First-principles data

Co3RuGeSi3 (R3) (-0.8% uniaxial strain along [11-20]) was studied in PET-OMat-S (machine-learned potential), where its volume equals 11.8 Å3/atom. PbSi3CGe3 (Pmm2) (+2% biaxial strain in the (100) plane, other dimensions held) was studied in PET-OMAD-S (machine-learned potential), where its E(ε) − E(0) equals 8.276 meV/atom and its average in-plane stress (tensile positive) equals 3.224 GPa. Within HSE06@PBE, the sodium tantalum niobium oxide Na2TaNbO6 (Amm2) (+0.8% uniaxial strain along [010]) is found to have a calculated energy gap of 4.13 eV. intermetallic YCu2Er (Fm-3m) (on the lattice of YCu2In) was studied in r²SCAN, where its DOS near E_F (about ±0.2 eV) equals 0.694 states/eV per atom, its average electron speed at the Fermi level equals 3.901 10⁵ m/s, its spin polarisation of the electronic states near the Fermi level equals -26.92 %, its isotropic shear modulus μ (Hill approximation) equals 47.39 GPa, its Hill-averaged Young's modulus equals 125.8 GPa and its elastic modulus C11 equals 170.0 GPa. the yttrium scandium nitride YSc4N5 (R-3m) was studied in PBE, where its elastic modulus C44 equals 139.2 GPa, its ν_VRH equals 0.197, its longitudinal sound velocity v_l (polycrystalline) equals 9.028 km/s, its v_t (polycrystal) equals 5.547 km/s and its Debye temperature from elastic constants equals 793.4 K. Within r²SCAN, HfZrTi2O8 (Pm) is found to have a ΔH_f of -3.55 eV atom⁻¹. Cd6S5Se (P3m1) was studied in AM05, where its calculated energy gap equals 0.82 eV. Within PET-OMAD-S (machine-learned potential), the tantalum vanadium oxide TaVO5 (P21/m) (+1% biaxial strain in the (100) plane) is found to have an E(ε) − E(0) of 3.337 meV/atom and an average in-plane stress (tensile positive) of 4.122 GPa. Within r²SCAN, a sheet of Bi3SbTe6 (+1.6% biaxial strain in its plane) is found to have a valence band maximum below the vacuum level of 5.54 eV. bcc Au was studied in PBE, where its volume equals 18.0 Å3/atom. Experimentally, Au (Fm-3m) has a volume of 16.88 Å³/atom (293 K, diffraction). Within PBEsol, YScSi2O7 (C2) (+1.6% biaxial strain in the (100) plane, other dimensions held) is found to have an orientationally averaged effective hole mass (harmonic average) of 2.681 m0, an E(ε) − E(0) of 5.631 meV/atom and an average in-plane stress (tensile positive) of 4.752 GPa. Within PET-OMAD-S (machine-learned potential), the tungsten oxide WO2 (Pa-3) (on the lattice of SnO2) is found to have an isotropic shear modulus μ (Hill approximation) of 25.10 GPa, a Hill-averaged Young's modulus of 72.43 GPa, an elastic modulus C11 of 279.8 GPa, an elastic modulus C12 of 175.7 GPa, an elastic modulus C44 of 14.67 GPa and a ν_VRH of 0.443.